formula, symmetry, system, method, remark, result, experiment
Hf4SnGe, P4/mcc, "(101) surface, 6.3 Å film", r2SCAN meta-GGA, -, work function Φ 3.6 eV, -
MgZn₃SeTe₃(010) surface, Cm, slab thickness = 4.3 Å, HSE06 hybrid DFT, -, ionization energy 6.3 eV, -
Cd₄HgSe₂Te₃(010) surface, R3m, slab thickness = 9.0 Å, r2SCAN+D3(BJ), doubtful: it includes the strain energy of another functional's geometry, surface energy γ 0.3 J/m2, -
SrIrBN(100) surface, P4/nmm, slab thickness = 13.1 Å, HSE06 hybrid DFT, -, work function Φ 3.6 eV, -
Ag₂In₂Sn, P4/mbm, -, r2SCAN+SOC, doubtful: it includes the strain energy of another functional's geometry, formation energy 0.1 eV atom⁻¹, -
Sr₂Pd₃AgBi₄, P4̄m2, -, r2SCAN+D3(BJ)-ATM+SOC, -, density of states within about 0.4 eV of the Fermi energy 0.421 states/eV per atom, -
RhPdCuIn, F4̄3m, "Zn atom occupying an In lattice site, Zn doping level: 12.5%", TASK, -, density of states within about 0.4 eV of the Fermi energy 0.344 states/eV per atom, -
CoPt₃Ni₃(010) surface, Imm2, slab thickness = 5.4 Å, r2SCAN meta-GGA, -, work function Φ 5.0 eV, -
Cu₈Al, I4/mmm, -, DFT-LDA, -, density of states within about 0.2 eV of the Fermi energy 0.325 states/eV per atom, -
YSc₂Ni₃(110) surface, P4/mmm, slab thickness = 4.5 Å, HSE06 hybrid DFT, doubtful: it includes the strain energy of another functional's geometry, surface energy γ 1.1 J/m2, -
kyanite (Al₂SiO₅), -, "Hg atom occupying an Al lattice site (site 2 of 4), 1 of 8 replaced", evGW0@r2SCAN, -, calculated largest E_g near the Fermi energy 3.589 eV; calculated HOMO-LUMO gap 2.300 eV, "undoped Al2SiO5 (kyanite, P-1): band gap 9.4 eV (300 K, normal-incidence specular reflectance)"
elpasolite-type K₂LiFeF₆, -, "neutral Fe vacancy defect, 40 atoms per supercell, pure elements as reference", r2SCAN meta-GGA, doubtful, E_form 11.2 eV, -
CoRuNi₄Cu₆, Cm, -, HSE06 hybrid DFT, doubtful: it includes the strain energy of another functional's geometry, enthalpy of mixing ΔH_mix from the Pm end members RuNi₂Cu₃ and CoNi₂Cu₃ -49.61 meV atom⁻¹, -
Mg₂LaInSi, I4mm, -, PET-OMAD-S (machine-learned potential), -, formation energy -0.4 eV atom⁻¹, -
Fe₂Pt₂Ni₃, C2/m, -, HSE06 hybrid DFT, "doubtful: the run may have ended in a false, metastable or unconverged electronic or spin state", net magnetization 1.4 μB/atom, -
CoPt3, Pmmm, -, SOGGA, -, density of states within about 0.4 eV of the Fermi energy 1.271 states/eV per atom; degree of spin polarisation around E_F -23.05 %; largest on-site spin moment 1.964 μ_B, "CoPt3 (Pm-3m): ordered moment 1.64 μB (for Co, polarized neutron diffraction)"
ZrIrGa₂, Cmcm, "Sc atom occupying a Zr lattice site, 1 of 8 replaced", DFT (PBEsol), -, density of states within about 0.4 eV of the Fermi energy 0.494 states/eV per atom, -
zinc-blende MgSe, -, "Re atom occupying a Mg lattice site, 1 of 27 replaced", DFT (PBEsol), -, net spin magnetisation per cell 0.987 μ_B; largest on-site spin moment 0.361 μ_B, -
YNb₂Al₄, I4/mmm, "neutral antisite Nb on the Al sublattice, 28-atom host supercell", OFR2, "doubtful: the average over energy may be far from the value at the Fermi level itself, and can even change the other way", density of states within about 0.4 eV of the Fermi energy 0.618 states/eV per atom, -
VTeSe₄, P1̄, "sheet, thickness 1 layer", HSE06+D3(BJ), -, calculated minimum direct band gap 0.421 eV, -
Ti₂Mo₂S₇Te, P3m1, "Zr atom occupying a Ti lattice site (3-fold site), 1 of 8 replaced", OFR2, -, density of states within about 0.4 eV of the Fermi energy 0.314 states/eV per atom; degree of spin polarisation around E_F 18.73 %; net spin magnetisation per cell 2.835 μ_B; largest on-site spin moment 0.536 μ_B, -
B₅P₂AsSb₂, R3m, "Bi atom occupying a Sb lattice site (site 2 of 2), 1 of 6 replaced", optB88-vdW, doubtful: it includes the strain energy of another functional's geometry, substitutional energy 1.3 eV, -
Sc₂GeSe₄, I4₁/amd, "In atom occupying a Ge lattice site, 1 of 4 replaced", HSE06 hybrid DFT, -, calculated largest E_g near the Fermi energy 0.484 eV; calculated HOMO-LUMO gap 0.000 eV, -
Pb₂HfTiO₆, Cm, "neutral O vacancy defect (site 2 of 4), 30-atom host supercell", r2SCAN meta-GGA, -, mean outward relaxation of the nearest neighbours around the defect 0.049 Å; maximum host-atom displacement 0.187 Å, -
RuO2, P42/mnm, -, DFT (PBEsol), -, lattice parameter a 4.466 Å; cell length c 3.094 Å; density 7.161 g/cm³; mean nearest-neighbor separation 1.933 Å; closest atom–atom distance 1.933 Å, "a = 4.491, c = 3.106 Å (tetragonal, 298 K), density 6.97 g/cm³ (tetragonal, relative density)"
LaIr₂B₂C, I4/mmm, -, r2SCAN-L, -, density of states within about 0.2 eV of the Fermi energy 0.404 states/eV per atom, -
TiVAl₂(100) surface, I4/mmm, slab thickness = 11.6 Å, r2SCAN meta-GGA, -, work function Φ 4.2 eV, -
Zr₂IrPtSi₂, Pmn2₁, "neutral antisite Zr on the Ir sublattice, 24 atoms per supercell, pure elements as reference", r2SCAN meta-GGA, -, E_form 2.4 eV, -
HfSeTe, Cm, "sheet, 2 monolayers", HISS, doubtful: this k-mesh is coarse for a metal, electron affinity χ 4.8 eV, -
Pt₃Au₂Cu₄, C2/m, -, DFT (PBEsol), -, incompressibility 207 GPa, -
Sr₄TaTi₃O₁₂, Im3̄m, -, HISS, -, density of states within about 0.4 eV of the Fermi energy 0.152 states/eV per atom, -
BaPtSn₃, I4mm, "Sb atom occupying a Sn lattice site (8-fold site), 1 of 15 replaced", vdW-DF3-opt2, -, density of states within about 0.4 eV of the Fermi energy 0.352 states/eV per atom, -